## wurtzite MgTe (P6<sub>3</sub>mc), (10-10) facet, 12.0 Å thin film
WC results
conduction band minimum below the vacuum level: 3.50 eV

## ordered Sc<sub>0.5</sub>Al<sub>0.5</sub>N (R-3m), (10-10) facet, 3.5 Å thin film
DFT-PBEsol results
conduction band minimum below the vacuum level: 2.75 eV

## Sb<sub>6</sub>Se<sub>2</sub>Te<sub>7</sub> (C2/m), 2D sheet, 1-layer slab
r²SCAN+D3(BJ) results
conduction band minimum below the vacuum level: 4.30 eV

## SSeW, V<sub>W</sub><sup>×</sup> in a sheet, 36-atom supercell
DFT-PBE results
remark: doubtful
conduction band minimum below the vacuum level: 4.79 eV

## ordered In<sub>0.5</sub>Ga<sub>0.5</sub>Se (P-3m1), 2D sheet, 3-layer slab
PBEsol+D3(BJ) results
remark: doubtful
conduction band minimum below the vacuum level: 4.78 eV

## monoclinic Ag<sub>2</sub>CO<sub>3</sub>, (001) facet, 14.8 Å thin film
DFT-PBEsol results
conduction band minimum below the vacuum level: 5.37 eV

## Si5GeAs3P3, sheet
DFT-PBE results
conduction band minimum below the vacuum level: 3.88 eV

## CdHgSTe (R3m), (11-20) facet, 4.4 Å thin film
DFT-PBEsol results
conduction band minimum below the vacuum level: 3.89 eV

## ordered HfS<sub>0.5</sub>Se<sub>1.5</sub> (Pm), 2D sheet, 3-layer slab
r²SCAN+D3(BJ) results
remark: doubtful
conduction band minimum below the vacuum level: 5.14 eV

## ordered Ge<sub>0.5</sub>Si<sub>0.5</sub>O<sub>2</sub> (C222<sub>1</sub>), (110) facet, 10.2 Å thin film
PBE+D3(BJ) results
conduction band minimum below the vacuum level: 4.36 eV

## SeZn, (110) facet, 13.9 Å thin film
rev-vdW-DF2 results
conduction band minimum below the vacuum level: 4.18 eV
measured: electron affinity 4.12 eV ((110) face, photoemission ionisation energy minus band gap)

## Mg2PCl (P-6m2), (11-20) surface, 11.2 Å film
DFT-PBE results
conduction band minimum below the vacuum level: 3.34 eV